Simulation summary

crystal & symmetry & case & functional & remark & result & expt. \\
\hline
MgCr₅S₈ & No. 119 & - & HSE & - & density of states within about 0.4 eV of the Fermi level 0.012 states/eV per atom; largest spin moment on one atom 3.395 μB & - \\
Sc2Co3Al & R-3m & Cd substituting for Al, 1 in 4 & HISS & - & spin polarisation near the Fermi level -1.25 %; net spin moment of the cell 17.34 μB; largest spin moment on one atom 1.967 μB & - \\
AgInTe₂ & No. 33 & - & r²SCAN & - & volume 34.1 Å³/atom & AgInTe2 (I-42d): volume 33.02 Å³/atom (diffraction) \\
YRh₂Bi₂ & No. 59 & (010) surface, 9.5 Å film & WC & - & density of states within about 0.2 eV of the Fermi level 0.578 states/eV per atom & - \\
YInI₆ & - & ultrathin sheet & HSE12s & - & calculated widest gap near the Fermi level 2.778 eV; calculated gap between filled and empty levels 2.778 eV & - \\
YSc₄In₃N₈ & No. 6 & P-for-N substitution (PN) (site 5 of 8), 1 in 16 & GAM & doubtful: it includes the strain energy of another functional's geometry & substitution energy 1.59 eV & - \\
La₆Sn₃O₂ & No. 139 & (101) surface, 14.3 Å film & r²SCAN & - & mean distance to the nearest neighbour 2.697 Å; distance between the film's outermost nuclei 13.62 Å; shortest distance between two atoms 2.382 Å & - \\
Hg₄SiSe₆ & No. 9 & Ge-for-Si substitution (GeSi), 1 in 4 & PET-OMat-S (machine-learned potential) & - & substitution energy 0.61 eV & - \\
CuCdGaS₃ & No. 8 & - & HSE & - & volume 21.0 Å³/atom & - \\
InGaAlAs₃ & No. 156 & neutral As vacancy (VAs) (next to 3 Al and 1 In), 24-atom cell & GGA-PBEsol & doubtful: the moment doesn't fit the electron count, so bands are partly filled on this k-mesh & net spin moment of the cell 0.561 μB; largest spin moment on one atom 0.031 μB & - \\
HfNb₂VN₄ & No. 156 & - & GGA-PBEsol & - & elastic constant C33 649.8 GPa; elastic constant C44 154.9 GPa; Poisson's ratio (Hill average) 0.257; longitudinal speed of sound in a polycrystal 7.659 km/s; transverse speed of sound in a polycrystal 4.380 km/s; elastic Debye temperature 668.7 K & - \\
VNi₂Ga & No. 225 & Ti-for-vanadium substitution (Ti_V), 1 in 8 & MACE-MPA-0 (machine-learned potential) & - & substitution energy -1.01 eV & - \\
Mo3Ir2Cu3 & R32 & neutral Cu vacancy, 32-atom cell & GGA-PBEsol & - & density of states within about 0.4 eV of the Fermi level 0.689 states/eV per atom & - \\
Y₃PtIn₃Sn₂ & No. 189 & (101̄0) surface, 6.5 Å film & MACE-MPA-0 (machine-learned potential) & - & surface energy 0.78 J/m2 & - \\
Hf₄Nb₂TiC₇ & No. 44 & Ge-for-C substitution (GeC) (site 3 of 7), 1 in 14 & TM & doubtful: it includes the strain energy of another functional's geometry & substitution energy 2.92 eV & - \\
Ti₃Si & No. 63 & - & r²SCAN & doubtful: the cell's symmetry or starting geometry may have kept it from a lower structure & lattice constant a 5.760 Å; lattice constant b 9.543 Å; lattice constant c 4.496 Å & - \\
TaNb₂Mn₃ & No. 123 & - & PET-OMat-S (machine-learned potential) & - & formation energy -0.19 eV/atom & - \\
Hf5TiC3N3 & P3m1 & neutral N vacancy (site 1 of 3), 36-atom cell, from the pure elements & HSE & doubtful: it includes the strain energy of another functional's geometry & formation energy 2.53 eV & - \\
LuAlHF₅ & No. 107 & - & r²SCAN+D4 & doubtful: it includes the strain energy of another functional's geometry & formation energy -3.47 eV/atom & - \\
Ba₂SrIn₃Sn₃H₃ & No. 146 & - & r²SCAN & - & formation energy -0.56 eV/atom & - \\
Pd₆Sn₂Te & No. 189 & neutral Pd vacancy (VPd) (12-fold site), 27-atom cell & r²SCAN+SOC & - & density of states within about 0.4 eV of the Fermi level 0.371 states/eV per atom & - \\
double perovskite Ba₂MoNiO₆ & No. 225 & - & r²SCAN & not the ground state & lattice constant a 8.050 Å & a = 8.041 Å (295 K, neutron powder diffraction) \\
Ca5MnSe6 & C2/m & - & HSE & - & calculated widest gap near the Fermi level 2.821 eV; calculated gap between filled and empty levels 2.821 eV; largest spin moment on one atom 4.696 μB & - \\
Ca₃AsP₂ & No. 189 & neutral N at an interstitial site (Nᵢ), 36-atom cell, from the pure elements & r²SCAN & - & formation energy 0.31 eV & - \\
AgTaO3 & P4/mbm & (101) surface, 9.6 Å film & HSEsol & - & electron affinity 3.77 eV & - \\
AlB2-type TbB₂ & - & (112̄0) surface, 8.0 Å film & GGA-PBEsol & - & mean distance to the nearest neighbour 2.021 Å; distance between the film's outermost nuclei 6.748 Å; shortest distance between two atoms 1.627 Å & - \\
C₈N₄H₂₄BrCl & No. 4 & - & MACE-MPA-0 (machine-learned potential) & - & bulk modulus 10 GPa & - \\
LaPd₈In₂ & No. 2 & (010) surface, 6.2 Å film & N12 & - & calculated band gap 0.00 eV & - \\
Rb₂LiCrI₆ & - & (101̄0)-oriented slab, about 14 Å thick (on the ordered crystal's own axes) & GGA-PBEsol & - & magnetic moment 0.30 μB/atom & - \\
GeO₂ & - & (001)-oriented slab, about 10 Å thick & GGA-PBEsol & - & lattice constant a 2.881 Å; lattice constant b 13.69 Å; mean distance to the nearest neighbour 1.868 Å; height between the outermost atoms 10.90 Å & - \\
Cd₂HgSe₂Te & No. 44 & (010) surface, 11.1 Å film & HSE & - & ionization potential 5.78 eV & - \\
CsSrSbBr6 & P312 & - & r²SCAN & - & formation energy -1.69 eV/atom & - \\